First-principles data

PBEsol0 predicts that chalcopyrite CuGaS2 in I-42d has a calculated lowest direct band-gap energy E_dir of 2.735 eV. In the lab, CuGaS2 (I-42d) shows a band gap of 2.4 eV (chalcopyrite, direct). r2SCAN meta-GGA gives PbAl2ZrO6 in P4/mmm (at 8 GPa) a calculated lowest direct band-gap energy E_dir of 3.128 eV. HSE06@PBE gives Hf4Sn2SiGeO16 in P-4m2 a calculated lowest direct band-gap energy E_dir of 5.170 eV. B3LYP predicts that PbCaHf₂O₆ in P4/mmm has a calculated lowest direct band-gap energy E_dir of 5.093 eV. HSE06@PBE predicts that LiInW₂O₈ in C2/c (+3% shear strain between [100] and [010]) has a calculated lowest direct band-gap energy E_dir of 5.019 eV. LDA (VWN) predicts that ZnGeO₃ ilmenite has a calculated lowest direct band-gap energy E_dir of 2.577 eV. mBJ gives Ca₂ScNbO₆ in P4/mmm (at 4.5 GPa) a calculated lowest direct band-gap energy E_dir of 2.280 eV. DFT (PBEsol) predicts that an atomically thin sheet of ordered GaTe₀.₅Se₀.₅ (+3% biaxial strain in its plane) has a calculated lowest direct band-gap energy E_dir of 1.295 eV. PBE+D3(BJ) gives ordered Mo₀.₂₅W₀.₇₅S₂ in Imm2 (-0.8% biaxial strain in the (001) plane) a calculated lowest direct band-gap energy E_dir of 1.495 eV. In experiments on Mo0.25W0.75S2 (alloy, P63/mmc), the optical gap is 1.9 eV (1 layer, reflectance contrast at room temperature). MS2 gives Li₂ScYS₄ in C2/m (on the lattice of Li2ScBiS4) a calculated lowest direct band-gap energy E_dir of 2.349 eV. DFT (PBEsol) gives LuSi2TaO8 in I-4m2 a calculated lowest direct band-gap energy E_dir of 3.742 eV. r2SCAN meta-GGA predicts that B2NP in R3m has a calculated lowest direct band-gap energy E_dir of 1.528 eV. GW (G₀W₀@PBE) predicts that layered LiNbO₂ (+0.5% biaxial strain in the (11-20) plane) has a calculated lowest direct band-gap energy E_dir of 2.391 eV. DFT-LDA predicts that a sheet of TaNbSe2S2I4 (+0.75% uniaxial strain in its plane, at right angles to a shortest lattice vector) has a calculated lowest direct band-gap energy E_dir of 1.400 eV. HSE06@PBE gives BaPbZr₂O₆ in P4/mmm a calculated lowest direct band-gap energy E_dir of 4.867 eV. HSE06@PBE predicts that Cd4SeTe3 in Pmm2 has a calculated lowest direct band-gap energy E_dir of 1.274 eV.